Computed values

Within r²SCAN+D3(BJ), zinc indium telluride (space group R3m) (remark: without LO-TO splitting) is found to have a top optical phonon of 195 cm⁻¹. Experimentally, ZnIn2Te4 (I-4) has a highest zone-centre phonon of 171 cm⁻¹ (far-infrared reflectivity).

K2TeBr4I2 (space group I4/m) ((001) biaxial strain, ε = +3%) was studied in PBEsol (remark: without LO-TO splitting), where its top optical phonon equals 181 cm⁻¹.

Within PET-OMat-S (machine-learned potential), Y2CoSn3 (space group Cm) (remark: without LO-TO splitting) is found to have a top optical phonon of 256 cm⁻¹.

Within PBEsol, In4AlGaN6 (space group Pm) (+2% uniaxial strain along [100], other dimensions held) (remark: without LO-TO splitting) is found to have a top optical phonon of 650 cm⁻¹.

ordered Al0.5Ga1.5NP (space group P3m1) (same cell size and shape as AlGa3N2As2) was studied in HSE06 (remark: doubtful: differences from other cells or methods may come from unequal k-meshes, smearings or other settings; without LO-TO splitting), where its top optical phonon equals 624 cm⁻¹.

LaAuGa2 (space group R-3m) ((0001) biaxial strain, ε = -3%) was studied in r2SCAN (remark: without LO-TO splitting), where its top optical phonon equals 200 cm⁻¹.

Within r2SCAN, RbMgZnBO3Br2 (space group R3) (same cell size and shape as KMgZnBO3Br2) (remark: without LO-TO splitting) is found to have a top optical phonon of 1277 cm⁻¹.

Within PBEsol, Ru2GeGa (space group P4/mmm) (remark: without LO-TO splitting) is found to have a top optical phonon of 245 cm⁻¹.

Hf3TiIn (space group Imm2) (uniaxial strain ε = +1% along [100]) was studied in MACE-MPA-0 (machine-learned potential) (remark: without LO-TO splitting), where its top optical phonon equals 164 cm⁻¹.

Within r2SCAN, ordered Sr0.5Ca0.5PbO3 (space group Pmc2_1) (remark: without LO-TO splitting) is found to have a top optical phonon of 600 cm⁻¹.

WMo2STe3Se2 (space group Cm) ((001) biaxial strain, ε = +3%) was studied in r²SCAN+rVV10 (remark: without LO-TO splitting), where its top optical phonon equals 361 cm⁻¹.

Within rVV10, 1T-silicon ditelluride (space group P-3m1) ((0001) biaxial strain, ε = +1.2%) (remark: without LO-TO splitting) is found to have a top optical phonon of 272 cm⁻¹.

Within PBEsol, NaLuPo2 (space group R-3m) (uniaxial strain ε = +0.8% along [11-20]) (remark: without LO-TO splitting) is found to have a top optical phonon of 147 cm⁻¹.

Within PET-OMat-S (machine-learned potential), MnFeGa2 (space group Fm-3m) (same cell size and shape as MnFeAl2) (remark: without LO-TO splitting) is found to have a top optical phonon of 262 cm⁻¹.

Within HSE06+D3, ordered InTe0.5Se0.25S0.25 (space group R3m) (remark: without LO-TO splitting) is found to have a top optical phonon of 240 cm⁻¹.

Within r2SCAN, MoRuAu (space group I4mm) (remark: without LO-TO splitting) is found to have a top optical phonon of 220 cm⁻¹.

CoIrAg (space group I4mm) was studied in PBEsol (remark: without LO-TO splitting), where its top optical phonon equals 254 cm⁻¹.

FePtNi2 (space group P4/mmm) was studied in EAM (force field) (remark: without LO-TO splitting), where its top optical phonon equals 281 cm⁻¹.

Within PET-OMAD-S+D3(BJ) (machine-learned potential), ZrOHI (space group R-3m) (under 8 GPa) (remark: without LO-TO splitting) is found to have a top optical phonon of 1382 cm⁻¹.

Cs3LuBrCl5 (space group P1) was studied in HSE06 (remark: without LO-TO splitting), where its top optical phonon equals 260 cm⁻¹.

Within HSE06, CaCu2Sn2 (space group C2/m) (same cell size and shape as SrCu2Sn2) (remark: without LO-TO splitting) is found to have a top optical phonon of 200 cm⁻¹.

TaPt2 (space group Immm) was studied in PET-OMAD-S (machine-learned potential) (remark: without LO-TO splitting), where its top optical phonon equals 172 cm⁻¹.

Within PBEsol, Ga4AlAs3Sb2 (space group R3m) (+2.4% biaxial strain in the (10-10) plane, other dimensions held) (remark: without LO-TO splitting) is found to have a top optical phonon of 336 cm⁻¹.

SrMgPdSi2 (space group I-4m2) was studied in PET-OMat-S (machine-learned potential) (remark: without LO-TO splitting), where its top optical phonon equals 371 cm⁻¹.

Zr2B (space group R-3m) was studied in r2SCAN (remark: without LO-TO splitting), where its top optical phonon equals 735 cm⁻¹.

β-vanadia (space group P2_1/m) (uniaxial strain ε = -1.2% along [100]) was studied in rVV10 (remark: without LO-TO splitting), where its top optical phonon equals 1046 cm⁻¹. Measurements on unstrained V2O5 (P21/m) find a highest zone-centre phonon of 1017 cm⁻¹ (powder, Raman spectroscopy).

Li2ScTlS2Se2 (space group P1) was studied in r2SCAN (remark: without LO-TO splitting), where its top optical phonon equals 354 cm⁻¹.

Within GFN1-xTB (tight binding), Ga2AlAs3 (space group C222) (remark: without LO-TO splitting) is found to have a top optical phonon of 332 cm⁻¹.

Within PBEsol, RbK2LaBr6 (space group R3) (remark: without LO-TO splitting) is found to have a top optical phonon of 161 cm⁻¹.

Within SevenNet-0 (machine-learned potential), V2CGe (space group R3m) (remark: without LO-TO splitting) is found to have a top optical phonon of 512 cm⁻¹.

Within PET-MAD-S 1.6 (machine-learned potential), ZnBe4SSe4 (space group I-4m2) (remark: without LO-TO splitting) is found to have a top optical phonon of 598 cm⁻¹.

Within PBEsol, Pd8TeS (space group P-4) (-2.4% biaxial strain in the (001) plane) (remark: without LO-TO splitting) is found to have a top optical phonon of 293 cm⁻¹.